Simulation summary

[r²SCAN+DMFT at 600 K, paramagnetic] BMoO3 in R-3c, no. 167, double counting: following, bands: r2scan, kelvin: 600: gap of the paramagnet by DMFT = 2.3 eV, paramagnet's largest lasting local moment along one axis by DMFT = 2.90 μB, largest instantaneous local moment along one axis by DMFT = 3.00 μB
[r²SCAN] Cr2MnTe6V(0001) in P-31m, no. 162: work function = 4.32 eV
[r²SCAN+U] AlBNiO4 in Pnma, no. 62: magnetic moment = 0.00 μB per atom
[G0W0@r²SCAN] Ba8In6O17 in C2/m, no. 12: least direct gap by G0W0 from r2SCAN = 2.06 eV, excess of the least direct gap over the band gap by G0W0 from r2SCAN = 0.00 eV
[HSEsol] BaInLiP2 in Pmc21, no. 26: volume = 23.1 Å³ per atom
[GGA-PBEsol] CoFe7Ta3Zr in P3m1, no. 156: formation energy = -0.24 eV per atom
[r²SCAN+rVV10] Cl4MgTi in P2/c, no. 13: largest atomic moment = 1.48 μB, magnetisation = 0.00 T, lead of parallel spins over the best other order = -61.9 meV per magnetic atom
[GGA-PBEsol] Si2VW in Pm, no. 6: magnetic moment = 0.00 μB per atom
[HSE] Ba3F4P2 in C2221, no. 20: calculated band gap = 1.13 eV
[r²SCAN] ordered Ge0.75Si0.25O2 in Cmmm, no. 65: shear modulus = 165 GPa, Young's modulus = 410 GPa
[r²SCAN] delta-WN in P-6m2: magnetic moment = 0.00 μB per atom
[r²SCAN] CSnSr in Immm, no. 71: magnetic moment = 0.00 μB per atom
[r²SCAN] LaTa2NbN6 in Pnma: density = 8.47 g/cm³, energy above competing phases = 1 meV/atom, cohesive energy = 6.85 eV/atom
[the RPA on the volume (on PBEsol's orbitals)] Na2O6SnTe in P21/c, no. 14: volume by the RPA = 11.39 Å³ per atom; vs experiment: volume = 11.35 Å³/atom (diffraction)
[r²SCAN] Mn2Na2S3 in C2/c, no. 15: bulk modulus = 39 GPa
[r²SCAN] O6Os2Ru in P42/mnm, no. 136: magnetic moment = 0.02 μB per atom
[r²SCAN+rVV10] BiSc3Te6 in C2/m, no. 12: calculated least direct gap = 1.29 eV
[r²SCAN] AlTc2 in I4/mmm, no. 139: volume = 13.9 Å³ per atom
[r²SCAN] Ag3Al2La3 in Pm, no. 6 (remark: the magnetic order is undecided): magnetic moment = 0.04 μB per atom
[r²SCAN] Ag5Bi3Sr in P21/m, no. 11: magnetic moment = 0.00 μB per atom
[r²SCAN+rVV10] MgSc2Se6Si in P-1, no. 2: density = 4.37 g/cm³, cohesive energy = 4.49 eV/atom
[r²SCAN+U] AlNiO2 in C222, no. 21: density = 4.01 g/cm³, energy above competing phases = 411 meV/atom
[r²SCAN] HfSi6 in Pmn21, no. 31: density = 4.26 g/cm³, energy above competing phases = 231 meV/atom, cohesive energy = 4.92 eV/atom, states at Fermi level = 0.25 per eV per atom
[GGA-PBEsol] Z-phase CrNTa in P4/nmm, no. 129: magnetic moment = 0.00 μB per atom